* MgO4Zn3 (#65), -1.6% uniaxial strain parallel to [100]: PBEsol calculated band gap 1.30 eV; vs experiment: Mg0.25Zn0.75O (alloy, wurtzite, P63mc): band gap = 3.8 eV (film, 300 K, optical absorption)
* LaNiAl4Ge2 (R-3m), +2% biaxial strain in the (0001) plane: v2-sregTM calculated band gap 0.00 eV
* InNiPdSc (#216): PBEsol phonon-limited resistivity at 300 K 17.6 μΩ cm
* Ga8PAs6Sb (R3m): r²SCAN volume 23.2 Å³ per atom
* In4GaP2Sb3 (R3m), +2.4% biaxial strain in the (0001) plane: PET-OMat-S (machine-learned potential) volume 32.2 Å³ per atom
* Hf3PbO8 (Immm): r²SCAN highest zone-centre vibration of the computed cell 769.7 cm⁻¹
* Ge2Se3Sn2Te5 (#1): PBEsol density 5.449 g/cm³, mean distance to the nearest neighbour 2.513 Å, lattice constant a 5.909 Å, lattice constant b 5.982 Å, lattice constant c 10.85 Å, mean distance from Se to its 2 nearest neighbours 2.487 Å
* BCuHg2Se4 (#82): MACE-MPA-0 (machine-learned potential) elastic constant C44 27.09 GPa, Poisson's ratio (Hill average) 0.354, longitudinal speed of sound in a polycrystal 3.398 km/s, transverse speed of sound in a polycrystal 1.615 km/s, elastic Debye temperature 189.1 K
* CuFePd2 (#123), -1.5% uniaxial strain parallel to [001]: PBEsol calculated band gap 0.00 eV
* BrCaI2K (#1): evGW0@r2SCAN calculated smallest direct gap 6.625 eV
* antiperovskite Mn3NZn: HSE06 lowest optical phonon at the zone centre (negative if imaginary) 148.5 cm⁻¹
* AuPtRuV (#47): PBEsol+SOC magnetic moment 0.11 μB per atom